[DFT-HSE06] Ti₆Bi₂N in P3̄m1, #164, (0001)-oriented surface, 9.6 Å film (remark: doubtful: it includes the strain energy of another functional's geometry): γ_surf = 1.6 J/m²
[r²SCAN+SOC] MgHf₂Pd₉ in P4/mmm, #123, neutral Pd vacancy (V_{Pd}) (site 3 of 4), 24-atom cell, from the pure elements: formation enthalpy = 2.1 eV
[DFT-r2SCAN] Nb₂NiAl₃ in P6₃/mmc, #194, (101̄0)-oriented surface, 8.9 Å film: E_vac − EF = 4.1 eV
[HISS] ZrMo₂SiC₄ in P3m1, #156, In atom occupying a Zr lattice site (In_{Zr}), 1 in 4 (remark: doubtful: the cell isn't fully relaxed): density of states within about 0.4 eV of the Fermi energy = 0.245 states/eV per atom
[MACE-MPA-0 (machine-learned potential)] Ba2Au5Ag5 in Pmmm: E_f = -0.4 eV atom⁻¹
[DFT-HSE06] GeSi₂ in I4₁/amd, #141, (110)-oriented surface, 5.5 Å film, hydrogen-capped (remark: doubtful: the cells may differ in a second way, such as a distortion that only some of them made, so their differences needn't come from the stated change): centre-to-centre vertical distance between the film's highest and lowest atoms other than hydrogen = 4.207 angstrom, smallest separation between two non-hydrogen atoms = 2.345 angstrom
[DFT-r2SCAN] Pd6CdGa in P-6m2: E_f = -0.4 eV atom⁻¹
[r²SCAN+SOC] Ti₃Zn₂Ga in Cmmm, #65, (100)-oriented surface, 5.9 Å film (remark: doubtful: it includes the strain energy of another functional's geometry): γ_surf = 1.8 J/m²
[SevenNet-0 (machine-learned potential)] MoWPt₆Cu₄ in I4/mmm, #139: Voigt–Reuss–Hill shear modulus = 54.59 GPa, E_VRH = 151.8 GPa, highest Gamma-point phonon wavenumber of the calculated cell = 192.8 cm⁻¹, alloy formation enthalpy from the P4/mmm parent compounds MoPt₃Cu₂ and WPt₃Cu₂ = 4.945 meV per atom, Voigt-Reuss-Hill Poisson ratio ν_VRH = 0.390, longitudinal sound speed in the polycrystalline material = 4.313 km s⁻¹
[DFT-PBEsol] Au₃Ag in Cmmm, #65, neutral Au vacancy (V_{Au}) (next to 4 Ag and 8 Au), 32-atom cell, Au-rich: formation enthalpy = 0.8 eV
[N12] CaMgNi₂In₄ in Amm2, #38, (010)-oriented surface, 4.2 Å film (remark: doubtful: it includes the strain energy of another functional's geometry): γ_surf = 1.0 J/m²
[DFT-PBEsol] alpha-AgVO₃: average volume per atom = 14 Å³/atom; vs lab value: volume = 14.08 Å³/atom (diffraction)